Computed values

[PBEsol] In2Al2N3P [Cm], +1% uniaxial strain along [001]: lowest optical phonon at the zone centre (negative if imaginary) = 85.08 cm⁻¹
[PET-OMAD-S (machine-learned potential)] Au2BaGa2Sc [No. 164]: bulk modulus = 68 GPa
[r2SCAN+SOC] LaAuGa6 [P4/mmm], at 5 GPa: calculated band gap = 0.0 eV
[PET-OMAD-S (machine-learned potential)] Mo2N3Zr [No. 187]: lowest optical phonon at the zone centre (negative if imaginary) = 75.45 cm⁻¹
[rSCAN] CuLa2Mg3 [No. 25]: calculated band gap = 0.0 eV
[PBEsol] CuS3SnY [No. 40]: lowest optical phonon at the zone centre (negative if imaginary) = 46.11 cm⁻¹, mean electronic relative permittivity = 10.26, long-wavelength refractive index (mean over directions) = 3.203
[CHGNet 0.3.0 (machine-learned potential)] B2CNi2Y [No. 139], +2.4% biaxial strain in the (100) plane: energy relative to the unstrained cell = 4.798 meV/atom, mean in-plane stress, positive in tension = 2.981 GPa
[HSE06] Ca3NSb [No. 194]: lattice constant a = 6.856 Å, lattice constant c = 5.958 Å, density = 3.506 g/cm³, mean distance to the nearest neighbour = 2.556 Å
[SevenNet-l3i5 (machine-learned potential)] CsF6GeLi [No. 149], -1.5% biaxial strain in the (0001) plane: energy relative to the unstrained cell = 1.362 meV/atom, mean in-plane stress, positive in tension = -0.853 GPa
[PET-OMAD-S (machine-learned potential)] BaSrSi4 [C2221]: transverse speed of sound in a polycrystal = 2.900 km/s, elastic Debye temperature = 333.3 K
[PET-OMAD-S (machine-learned potential)] HgK2Se4Sn [No. 121], at 2 GPa: volume = 26 Å³ per atom [expt.: HgK2Se4Sn (I-42m) at ambient pressure: volume 28.27 Å³/atom (diffraction)]
[HSE06] BaGa2Se4 [No. 87]: calculated smallest direct gap = 3.470 eV
[optB86b-vdW] CuHfRuSi2 [No. 119], +2.25% biaxial strain in the (001) plane, other dimensions held: density of states within about 0.2 eV of the Fermi level = 0.669 states/eV per atom
[PBEsol] Ag2Ga2SSe3 [C2], +1.6% biaxial strain in the (001) plane, other dimensions held: energy relative to the unstrained cell = 4.921 meV/atom, mean in-plane stress, positive in tension = 2.061 GPa
[PET-OMAD-S (machine-learned potential)] marcasite FeTe2, at 1.5 GPa: shear modulus (Hill average) = 68.48 GPa, Young's modulus (Hill average) = 170.0 GPa, Poisson's ratio (Hill average) = 0.241, longitudinal speed of sound in a polycrystal = 4.868 km/s, transverse speed of sound in a polycrystal = 2.843 km/s, elastic Debye temperature = 344.0 K
[r²SCAN] Pb2S3Sr [No. 71] (remark: doubtful): mean electron mass = 0.28 electron masses